Crystal & Symmetry & Functional & Result & measured \\
\hline
NaSi3BO8 & P-1 & r2SCAN & shear modulus μ 50.5 GPa; Young's modulus 124 GPa; Poisson's coefficient ν 0.23; ρ 2.78 g/cm³; incompressibility K 70.4 GPa; universal anisotropy index (5G_V/G$_{R}$ + K$_{V}$/K$_{R}$ − 6) 1.2 & density = 2.77 g/cm³ (reedmergnerite, from X-ray cell), bulk modulus = 69.8 GPa (triclinic feldspar, B ordered in T1o, single crystal, 300 K, high-pressure single-crystal X-ray diffraction) \\
RbCoVCl$_{6}$ & No. 5 & r2SCAN+U+rVV10 & electron DOS effective mass 6.1 m_e; effective density of states at the conduction band edge at 300 K 3.8e+20 per cm³; separation between the lowest conduction band and the next one of the same spin 1.26 eV; separation between the spin-up and spin-down conduction band minima 1.22 eV; effective mass of a hole (m*$_{h}$) 8.8 m_e; hole DOS effective mass 4.3 m_e & - \\
CaAu$_{6}$Sn$_{2}$ & No. 123 & r2SCAN & resistivity–mean free path product along the worst axis 21.6 ×10⁻¹⁶ Ω m² & - \\
CuPd$_{3}$F$_{9}$ & No. 9 & r2SCAN & nearest-neighbour Cu–F distance 1.88 Å; nearest-neighbour Pd–F distance 1.89 Å & - \\